Calculated properties

According to PBEsol, KLiNb2O6 (R3) has a harmonic average of the effective mass of holes over crystal directions of 1.658 m_0.

At the PBEsol level, CuIn2AsS2 (I-4m2) (remark: doubtful) shows a C44 of 32.19 GPa, a Poisson's ratio (Hill) of 0.335, a vL (polycrystal) of 4.404 km s⁻¹, a polycrystalline shear wave velocity of 2.195 km s⁻¹ and a Debye temperature (elastic) of 257.3 K.

At the PBE level, monoclinic CdCo2O3 (Cm) shows a crystallographic density Dx of 5.763 g cm⁻³, a mean distance to the closest neighbouring atom of 2.002 Å, a cell parameter a of 12.41 Å, a lattice constant b of 3.333 Å, a length of lattice vector c of 8.085 Å and a conventional unit-cell parameter β of 106.4 °.

At the SevenNet-l3i5+D3(BJ) (machine-learned potential) level, orthorhombic Cu3PS4 (Pmn21) shows a cell volume per atom of 16.7 Å^3/atom. Experimentally, it has a volume of 17.52 Å³/atom (diffraction).

At the SevenNet-0 (machine-learned potential) level, orthorhombic In3Ga2P3As2 (Imm2) ((010) in-plane biaxial strain of +0.75%) shows a cell volume per atom of 25.4 Å^3/atom.

At the PET-MAD-S 1.6 (machine-learned potential) level, monoclinic Sb7GaAs8 (Pm) shows a formation enthalpy of 0.00 eV per atom.

At the rigid-ion Morse (force field) level, Mg2Zn5O7 (R3m) shows a modulus of rigidity (Hill average) of 35.50 GPa, a Young's modulus (Voigt–Reuss–Hill average) of 98.30 GPa, a C11 of 212.4 GPa, a C12 of 115.7 GPa, a C13 of 98.14 GPa and a C33 of 229.5 GPa.

At the PBEsol level, a two-dimensional structure of MoO3 (+1.5% in-plane biaxial strain) (remark: doubtful) shows a longest Mo bond length in the first coordination shell of 2.175 Å.

At the r²SCAN level, monoclinic HfNb (P21/m) (constrained to the TaNb lattice) shows a density of states within about 0.2 eV of the Fermi energy of 1.230 states/eV per atom and an average Fermi velocity of 3.499 10⁵ m/s.

According to HSE06, tetragonal AlTaO4 (P-4m2) has a calculated min. direct gap of 4.528 eV.

At the LDA level, rhombohedral TiMn3O6 (R3) shows a magnetic moment of 0.30 μ_B/atom.

At the GFN1-xTB (tight binding) level, trigonal WMoSe4 (P-3m1) (under uniaxial strain of -1.5% in the [11-20] direction) shows an E_strain of 2.087 meV per atom and a uniaxial stress (tension positive) of -2.359 GPa.

At the PBE level, orthorhombic Sr2PdO3 (Immm) shows a calculated E_gap of 0.18 eV.

According to PBE, NbW2 (I4/mmm) (-1.6% biaxial strain in the (001) plane) has a cell parameter a of 3.164 Å, a length of lattice vector c of 9.822 Å, a crystallographic density Dx of 15.56 g cm⁻³, a mean distance to the closest neighbouring atom of 2.752 Å, a distance from tungsten to the closest atom in its first coordination shell of 2.731 Å and a longest W bond length in the first coordination shell of 2.793 Å.

At the PBE+D3(BJ) level, BeBrCl (Pbam) (-3% uniaxial strain along [001]) shows a static k value of 3.8.

According to LDA, Pb2HfZrO6 (P4/mmm) (remark: doubtful) has a harmonic average of the effective mass of holes over crystal directions of 0.714 m_0.

According to PBE, a two-dimensional structure of WNbS4 has an E_vac − EF of 5.91 eV.

According to PET-OMAD-S (machine-learned potential), monoclinic In3GaSbAs3 (Pm) has a Debye temperature (elastic) of 223.7 K.

According to PBEsol, cubic VMn2Tl (Fm-3m) (constrained to the VMn2Al lattice) (remark: doubtful) has a Debye temperature (elastic) of 368.3 K.

According to SCAN, hexagonal Pt6PbSi2 (P-6) has a density of states within about 0.2 eV of the Fermi energy of 0.185 states/eV per atom.

At the PBE level, CdZnS2 (R3m) (-1% biaxial strain in the (0001) plane) shows a cell volume per atom of 22.6 Å^3/atom.

At the PET-MAD-S 1.6 (machine-learned potential) level, rhombohedral TiTaSi2 (R-3m) shows a formation enthalpy of -0.31 eV per atom.

According to PBE+D3(BJ), Cs2Na2OBr2 (I4/mmm) has an electron effective mass of 0.40 m_0.

At the PBE+D3(BJ) level, tetragonal Pb4C3Ge (P-4m2) shows a cell volume per atom of 21.8 Å^3/atom.